Calculations on RbSrAs (P4/nmm, no. 129) with DFT-HSE06 yield a theoretical smallest valence-to-conduction band separation at the same k-point of 1.62 eV.

Calculations on Np2In5Sn (Pbam, no. 55) with DFT-r2SCAN yield a largest atom-resolved magnetic moment of 3.84 Bohr magnetons, a magnetisation μ0M of 0.00 T, an absolute DOS spin polarization at EF of 0.0 % and an energy gain of the FM state over the most stable alternative spin configuration of -165 meV per magnetic atom.

Calculations on Li2Mn3CuP3 (P4/nmm) with DFT-r2SCAN yield a largest atom-resolved magnetic moment of 3.60 Bohr magnetons, a magnetisation μ0M of 0.00 T and an energy gain of the FM state over the most stable alternative spin configuration of -442 meV per magnetic atom.

With r²SCAN+rVV10, we obtain for Li4CaAs2 (R-3m, no. 166) a G-modulus of 37.8 GPa and an elastic modulus (E) of 87.7 GPa.

With DFT-HSE06, we obtain for BiAu3S3 (R3c, no. 161) a theoretical bandgap energy of 1.9 eV.

With r²SCAN+U, we obtain for orthorhombic perovskite CaCrO3 an energy gain of the FM state over the most stable alternative spin configuration of -12.8 meV per magnetic atom.

Calculations on TlFe2OCl5 (P4/mbm, no. 127) with r²SCAN+U+rVV10 yield a net magnetization of 0.0 μB/atom.

Calculations on ScPdGe (P-62m, no. 189) with DFT-PBE yield a formation energy of -0.9 eV/atom.

Calculations on Heusler Pd2TiAl (Fm-3m) with DFT-r2SCAN yield a cell volume per atom of 15 Å3/atom.

With DFT-HSE06, we obtain for La3SbO3 (C2/m, no. 12) a theoretical smallest valence-to-conduction band separation at the same k-point of 1.44 eV.

Calculations on Ca3LuGeSi5 (Amm2, no. 38) with DFT-r2SCAN yield a formation energy of -0.5 eV/atom.

Calculations on KAg5F4 (C2/m, no. 12) with the learned potential PET-MAD, at its own relaxed structure and not DFT's yield a MLIP-relaxed volume of 16.73 Å3/atom, a ML-potential energy of formation for structures optimised with the same potential of -1.296 eV/atom and a ΔE_MLIP vs. competing phases (all phases MLIP-relaxed) of 40 meV per atom.

In experiments on Na3PO4 (P-421c), the cohesive energy is 3550.7 kJ/mol (enthalpy of atomisation at 298 K). With DFT-r2SCAN, we obtain for Na3PO4 (P-43m) a volumetric mass density of 2.53 g/cc, a formation energy ΔEcp relative to the most competing phases of 78 meV per atom and an E_coh of 4.54 eV/atom.

With r²SCANh, we obtain for HfW2O8 (P2, no. 3) a net magnetization of 0.0 μB/atom.

Calculations on Ba4LaSbTe4 (R3m, no. 160) with DFT-HSE06 yield a theoretical smallest valence-to-conduction band separation at the same k-point of 1.72 eV.

With DFT-PBE, we obtain for Ni2B (I4/mcm) a net magnetization of 0.0 μB/atom.

Calculations on LaRh2Sn2 (P4/nmm, no. 129) with DFT-r2SCAN yield a compression modulus of 119 GPa.

Calculations on Ba3Gd2Th5As10 (R-3m, no. 166) with r²SCAN+rVV10 yield a formation energy of -1.6 eV/atom.

With DFT-PBE, we obtain for Cs2MnSe2 (Ibam, no. 72) a net magnetization of 0.0 μB/atom.

In experiments on HgF2 (Fm-3m), the cohesive energy is 2.25 eV per atom (heats of formation). With DFT-r2SCAN, we obtain for fluorite-type HgF2 a volumetric mass density of 9.28 g/cc and an E_coh of 2.35 eV/atom.

With DFT-PBE, we obtain for Be2NBr (Pna2_1, no. 33) a formation energy of -0.8 eV/atom.

In the lab, Mg2P2O7 (C2/m) shows a volume of 10.69 Å³/atom (diffraction). Calculations on beta-Mg2P2O7 (C2/m, no. 12) with DFT-r2SCAN yield a cell volume per atom of 11 Å3/atom.

With r²SCAN+U, we obtain for Ac2NiFeO6 (C2/m) a formation energy of -2.7 eV/atom.

Calculations on CuMnF4 (P2_1/c, no. 14) with r²SCAN+U yield a cell volume per atom of 12 Å3/atom.

Calculations on Zn2(NH2)N (C2) with DFT-r2SCAN yield a theoretical bandgap energy of 0.5 eV.

With r²SCAN+rVV10, we obtain for KSrRuO4 (P4/nmm, no. 129) a cell volume per atom of 14 Å3/atom.

Calculations on La3Ag4Sn4 (Immm, no. 71) with DFT-r2SCAN yield a G-modulus of 42 GPa and an elastic modulus (E) of 105 GPa.

Calculations on TaRhSn (P-62m, no. 189) with DFT-r2SCAN yield a volumetric mass density of 12.93 g/cc, a formation energy ΔEcp relative to the most competing phases of 293 meV per atom, an E_coh of 5.74 eV/atom and a N(EF) of 0.76 per eV per atom.

With DFT-HSE06, we obtain for Y2Mg7S10 (P-1, no. 2) a theoretical bandgap energy of 3.1 eV.

Measurements on FeAsO4 (P21/c) find a formation enthalpy of -899 kJ/mol (298.15 K, calorimetry). Calculations on FeAsO4 (I-4, no. 82) with DFT-PBE yield a formation energy of -1.2 eV/atom.

With r²SCAN+U+rVV10, we obtain for Mn3O(OH)5 (P1, no. 1) a largest atom-resolved magnetic moment of 4.23 Bohr magnetons, a magnetisation μ0M of 0.00 T and an energy gain of the FM state over the most stable alternative spin configuration of -8 meV per magnetic atom.

Calculations on Er2Pd2In (P4/mbm, no. 127) with DFT-PBE yield a volumetric mass density of 10.09 g/cc, a formation energy ΔEcp relative to the most competing phases of -13 meV per atom and a N(EF) of 0.55 per eV per atom.